When PPdSc [F-43m] is calculated with LDA, the bulk modulus B is 141 GPa.

When Au2In2Sb [P-3m1] (uniaxially strained by -4.5% along [11-20]) is calculated with r²SCAN+D4, the calculated energy gap is 0.0 eV.

When Al4As2InP3 [I-4m2] is calculated with PET-MAD-S 1.6 (machine-learned potential), the lowest zone-center optical phonon frequency (negative if imaginary) is 59.78 1/cm.

Experiment gives TaS2 (Fmm2) a volume of 35.06 Å³/atom (diffraction). When TaS2 [R-3m] is calculated with HSE06+D3(BJ), the volume per atom is 18 Å3/atom.

We ran BEEF-vdW on GeMg2O5Zn2 [R3m] (keeping the Mg2CdZn2O5 lattice) and found that its calculated energy gap is 0.8 eV.

We ran HSE on Cr2N6Ti3V [C2/m] and found that its volume per atom is 9 Å3/atom.

We ran PBEsol+U on NiV2O6 [C2/m] and found that its calculated energy gap is 2.5 eV.

When NaCl-type TeZn is calculated with HSE, the density of electronic states g(E) within roughly 0.2 eV on either side of the Fermi level is 0.374 states/eV per atom and the average electron speed at the Fermi level is 6.540 10⁵ m/s.

We ran PET-OMat-S (machine-learned potential) on CsMg4P3 [P4/mmm] (remark: without LO-TO splitting) and found that its maximum zone-center phonon frequency (no LO-TO splitting) is 351 1/cm.

We ran PET-MAD-S 1.6 (machine-learned potential) on TiZn3Ga3 [R-3m] and found that its volume per atom is 16 Å3/atom.

We ran r²SCAN on Ag2Al [I4/mmm] (remark: doubtful) and found that its lattice parameter along the a axis is 3.231 angstrom and its unit-cell edge length c is 9.392 angstrom.

When H5KNa2Zn [Immm] (ε_biax = -1% in the (001) plane) is calculated with PBEsol+D3, the calculated lowest direct bandgap is 1.738 eV.

We ran MACE-MPA-0 (machine-learned potential) on Al2Ni3Zn [P4/mmm] and found that its volume per atom is 12 Å3/atom.

When GeSiSn [P-3m1] (+3.6% [11-20]/[1-100] shear strain) is calculated with GGA-PBEsol, the density of electronic states g(E) within roughly 0.2 eV on either side of the Fermi level is 0.068 states/eV per atom, the ΔE vs. the undeformed cell is 3.919 meV per atom and the shear component of the stress tensor is 1.335 GPa.

When Ga2MgS4 [Cmcm] is calculated with SevenNet-0 (machine-learned potential) (remark: without LO-TO splitting), the maximum zone-center phonon frequency (no LO-TO splitting) is 337 1/cm.

When Pb3CdTe4 [Pmmm] (+2% biaxial strain in the (001) plane) is calculated with GGA-PBEsol, the lowest zone-center optical phonon frequency (negative if imaginary) is -47.88 1/cm.

We ran rVV10+SOC on MoNb2S6 [R-3] and found that its calculated energy gap is 0.0 eV.

When zinc-blende GaSb [F-43m] is calculated with r²SCAN0, the volume per atom is 28 Å3/atom.

We ran mBEEF on Sr3Ca2ZnN3Cl3 [Cm] and found that its electron effective mass is 0.38 mₑ.

When Sn4SiGe3Se12 [P1] is calculated with evGW0@PBEsol, the calculated energy gap is 1.7 eV.

We ran r²SCAN on LaPb3Pt [I4mm] (remark: without LO-TO splitting) and found that its maximum zone-center phonon frequency (no LO-TO splitting) is 157 1/cm.

We ran HSE on KCd2GaSe4 [I-4] and found that its calculated lowest direct bandgap is 1.579 eV.

We ran HSE12 on Co3Mo2Pt [P-6m2] (remark: doubtful) and found that its volume per atom is 14 Å3/atom.

We ran r²SCAN on Cu3S3SeV [R3m] (uniaxially strained by +0.75% along [11-20]) and found that its ΔE vs. the undeformed cell is 0.212 meV per atom and its σ_uniaxial (tensile > 0) is 0.452 GPa.

When AgAuLaPd [Pmmm] is calculated with r²SCAN, the density of electronic states g(E) within roughly 0.2 eV on either side of the Fermi level is 0.431 states/eV per atom, the average electron speed at the Fermi level is 6.397 10⁵ m/s, the orientationally averaged unscreened plasma frequency is 5.162 eV and the bulk resistivity × MFP, directional mean is 14.04 10⁻¹⁶ Ω m².

When Ca4NBiTe [Cmcm] is calculated with LDA, the heat of formation is -1.4 eV per atom.

We ran HSE on GeLa4Pt2Si5 [Fmm2] and found that its calculated energy gap is 0.0 eV.

We ran PET-OMat-S (machine-learned potential) on AlAs4Ga2In [I-4] and found that its isotropic average of the lattice thermal conductivity tensor at 300 K is 16.42 W m-1 K-1, its lattice thermal conductivity perpendicular to the c axis at 300 K is 17.28 W m-1 K-1, its κL,c(300 K) is 14.70 W m-1 K-1 and its directionally averaged lattice thermal conductivity at 300 K without isotope scattering is 16.51 W m-1 K-1.

We ran DD-r²SCANH on Cs2AgRhF6 [Fm-3m] and found that its calculated energy gap is 5.8 eV.

When TaTe2 [P6_3/mmc] (keeping the VTe2 lattice) is calculated with r²SCAN+rVV10 (remark: without LO-TO splitting), the maximum zone-center phonon frequency (no LO-TO splitting) is 226 1/cm.

When CaInO6I [P312] is calculated with HSE, the calculated energy gap is 4.2 eV.

When CuLiNaPS4 [I-4] (ε_biax = +1.6% in the (001) plane) is calculated with HISS, the calculated lowest direct bandgap is 3.622 eV.